{"compound": "CoSc4Se", "space_group": "Pnma, No. 62", "method": "r2SCAN", "volume per atom [Å³ per atom]": 19.4}
{"compound": "C20H30Br2Th", "space_group": "Fmm2", "method": "r2SCAN+rVV10", "volume per atom [Å³ per atom]": 9.9}
{"compound": "Ag2AlSr", "space_group": "R-3m, No. 166", "method": "r2SCAN", "volume per atom [Å³ per atom]": 24.7}
{"compound": "CoGa2SrZn", "space_group": "P4/mmm, No. 123", "method": "r2SCAN", "volume per atom [Å³ per atom]": 19.7}
{"compound": "CuUO4", "space_group": "P21/c", "method": "r2SCAN+U", "volume per atom [Å³ per atom]": 13.1}
{"compound": "SrCa3Zn", "space_group": "P21/m", "method": "r2SCAN", "volume per atom [Å³ per atom]": 39.6}
{"compound": "Rb2VBr6", "space_group": "Immm", "method": "r2SCAN+U+rVV10", "volume per atom [Å³ per atom]": 30.7}
{"compound": "CoIr5Rh4", "space_group": "P4/mmm, No. 123", "method": "r2SCAN", "volume per atom [Å³ per atom]": 13.7}
{"compound": "LaLiMg11", "space_group": "C2/m, No. 12", "method": "r2SCAN", "volume per atom [Å³ per atom]": 23.8}
{"compound": "GePd4", "space_group": "P-1, No. 2", "method": "r2SCAN", "volume per atom [Å³ per atom]": 14.9}
{"compound": "Au4Ga2LaMg", "space_group": "R-3m, No. 166", "method": "r2SCAN", "volume per atom [Å³ per atom]": 19.8}
{"compound": "Br2Ca7H12", "space_group": "P-6, No. 174", "method": "r2SCAN", "volume per atom [Å³ per atom]": 13.6}
{"compound": "GeNiO6Pt", "space_group": "P-31c, No. 163", "method": "r2SCAN+U", "volume per atom [Å³ per atom]": 10.2}
{"compound": "MgMoRh2", "space_group": "P4/mmm, No. 123", "method": "r2SCAN", "volume per atom [Å³ per atom]": 14.7}
{"compound": "BaBiIn3", "space_group": "I4mm, No. 107", "method": "r2SCAN+rVV10", "volume per atom [Å³ per atom]": 32.4}
{"compound": "Cs2Na2PuS4", "space_group": "C2/m", "method": "r2SCAN+rVV10", "volume per atom [Å³ per atom]": 28.4}
{"compound": "CrMnV3", "space_group": "Cmcm, No. 63", "method": "r2SCAN", "volume per atom [Å³ per atom]": 12.5}
{"compound": "Pd2PtRhV2", "space_group": "Pmc21, No. 26", "method": "r2SCAN", "volume per atom [Å³ per atom]": 14.3}
{"compound": "tau-boride Al3B6Ni20", "method": "r2SCAN", "volume per atom [Å³ per atom]": 9.6}
{"compound": "P3Rh3Sr", "space_group": "C2/m, No. 12", "method": "r2SCAN", "volume per atom [Å³ per atom]": 18.4}
{"compound": "C3La3Mo", "space_group": "Cmcm, No. 63", "method": "r2SCAN", "volume per atom [Å³ per atom]": 20.1}
{"compound": "BaCa4Cu2N4", "space_group": "P4/ncc, No. 130", "method": "r2SCAN", "volume per atom [Å³ per atom]": 19.1, "experiment": "volume 19.39 Å³/atom (diffraction)"}
{"compound": "Ni2O7SrTi2", "space_group": "Fmm2, No. 42", "method": "r2SCAN+U", "volume per atom [Å³ per atom]": 11.0}
{"compound": "Cl6LiMg2Rb", "space_group": "C2/c, No. 15", "method": "r2SCAN+rVV10", "volume per atom [Å³ per atom]": 28.2}
{"compound": "LuP3Zn3", "space_group": "P63/mmc, No. 194", "method": "r2SCAN", "volume per atom [Å³ per atom]": 18.9}
{"compound": "F6GeInTl", "space_group": "P3m1, No. 156", "method": "r2SCAN", "volume per atom [Å³ per atom]": 16.1}
{"compound": "C3Sc6Se2", "space_group": "C2/m, No. 12", "method": "r2SCAN", "volume per atom [Å³ per atom]": 17.3}
{"compound": "Ba6SbP2Cl3", "space_group": "C2/m", "method": "r2SCAN+rVV10", "volume per atom [Å³ per atom]": 36.3}
{"compound": "Rb2C6O4Br2·2H2O", "space_group": "P21/c, No. 14", "method": "r2SCAN+rVV10", "volume per atom [Å³ per atom]": 13.7, "experiment": "volume 14.44 Å³/atom (293 K, diffraction)"}
{"compound": "Cl6HgPdTl2", "space_group": "C2/m, No. 12", "method": "r2SCAN+rVV10", "volume per atom [Å³ per atom]": 27.5}
{"compound": "B2FrLi5O6", "space_group": "C2/c, No. 15", "method": "r2SCAN", "volume per atom [Å³ per atom]": 11.8}
{"compound": "AlAmBa2O5", "space_group": "P21, No. 4", "method": "r2SCAN", "volume per atom [Å³ per atom]": 16.5}